First-principles data

[GGA-PBE] Ca8BiSb3O2 (Amm2): E_form = -1.60 eV per atom
[DFT-LDA] tetragonal CoNiSi4 (P4/nmm, no. 129), (100) face, film thickness 3.8 Å: work function φ = 4.91 eV
[HSE] zirconium disulphide (ZrS2), atomically thin sheet, at an in-plane biaxial strain of +1%: electron affinity = 4.95 eV
[HSE06@PBE] GaP (R-3m): theoretical max. energy gap near EF = 1.411 eV, theoretical energy gap between occupied and unoccupied states = 1.411 eV [experimental value: GaP (F-43m): band gap 2.24 eV (p-type)]
[r²SCAN] rhombohedral InGa6As2Sb5 (R3m, no. 160), neutral Sb-on-As antisite (next to 1 Ga and 3 In), supercell of 42 atoms: DOS near EF (about ±0.4 eV) = 0.039 states/eV per atom
[GGA-PBE] cubic CsRbSnCl6 (F-43m, no. 216): E_form = -1.51 eV per atom
[rigid-ion Morse (force field)] orthorhombic Ti2GeO6 (C222, no. 21): B0 = 98 GPa
[r²SCAN] monoclinic HfTiS4 (Pc, no. 7), (010) face, film thickness 12.4 Å: electron affinity = 5.25 eV
[GGA-PBE] tetragonal CeRuPO (P4/nmm, no. 129), (100) face, film thickness 4.0 Å: spin polarisation near the Fermi level = 57.55 %, largest local magnetic moment (spin contribution) = 0.551 μB
[PBE+D3(BJ)] hexagonal TaWSe4 (P-6m2, no. 187), S replacing Se (next to 3 W), on 1 of 16 sublattice sites: substitution energy = -0.48 eV
[GGA-PBE] rhombohedral AgSnTeSe (R3m, no. 160), (11-20) face, film thickness 4.2 Å: specific surface energy = 0.22 J/m^2
[HSE06@PBE] trigonal CdZnSe2 (P3m1, no. 156), (11-20) face, film thickness 4.1 Å: theoretical bandgap = 3.30 eV [experimental value: bulk CdZnSe2 (alloy, F-43m): band gap 2.1 eV (experimental value quoted from Adachi's 2009 compilation)]
[optB88-vdW] ZrSnSe4 (P2/m), sheet, 1 layer: DOS near EF (about ±0.2 eV) = 0.209 states/eV per atom
[SevenNet-0+D3(BJ) (machine-learned potential)] monoclinic Sb2AsPO8 (Pm, no. 6): Hill-averaged shear modulus GH = 18.94 GPa, VRH Young's modulus = 48.11 GPa, highest zone-center phonon frequency of the computed cell = 984.2 cm^-1, SbAsO4–SbPO4 mixing energy (P21/m endmembers as reference) = 4.774 meV atom⁻¹, Poisson's ratio from the Hill-averaged bulk and shear moduli = 0.270
[PET-OMAD-S (machine-learned potential)] trigonal WMoN2 (P3m1, no. 156): Hill-averaged shear modulus GH = 63.59 GPa, VRH Young's modulus = 177.0 GPa, C11 = 303.0 GPa, C12 = 198.2 GPa, C13 = 256.2 GPa, C33 = 618.6 GPa
[PBE+D3] tetragonal SnGeO4 (I41md, no. 109), (110) face, film thickness 9.4 Å: electron affinity = 6.45 eV
[DFT-LDA] monoclinic Ge2SiN4 (P21/m, no. 11), neutral vacancy on the Si sublattice, supercell of 28 atoms: mean radial displacement of the defect's first coordination shell (positive outward) = 0.057 Å, max. displacement of host atoms = 0.277 Å
[PBE+D3(BJ)] hexagonal NbWSe4 (P-6m2, no. 187), As replacing Se (next to 3 Nb), on 1 of 16 sublattice sites: DOS near EF (about ±0.4 eV) = 0.435 states/eV per atom
[PET-OMat-S+D3(BJ) (machine-learned potential)] monoclinic WMoTe4 (C2/m, no. 12): B0 = 52 GPa
[GGA-PBEsol] tetragonal Sn2Si3Ge5 (I-4m2, no. 119), neutral vacancy on the Sn sublattice, supercell of 30 atoms: mean radial displacement of the defect's first coordination shell (positive outward) = -0.446 Å, max. displacement of host atoms = 0.486 Å
[GGA-PBE] monoclinic Al2In2GaP5 (Pm, no. 6), neutral Al-on-P antisite (site 6 of 10), supercell of 40 atoms: mean radial displacement of the defect's first coordination shell (positive outward) = 0.107 Å, max. displacement of host atoms = 0.238 Å
[GGA-PBE] monoclinic Sc3In2N5 (C2/m, no. 12): one-third of the trace of the high-frequency dielectric tensor = 9.679
[GGA-PBE] monoclinic GaAl5N6 (Cm, no. 8), O replacing N (site 4 of 6), 16.7% O doping: theoretical max. energy gap near EF = 2.438 eV, theoretical energy gap between occupied and unoccupied states = 0.000 eV
[GGA-PBEsol] hcp yttrium (P63/mmc, no. 194), (11-20) face, film thickness 7.2 Å: specific surface energy = 1.09 J/m^2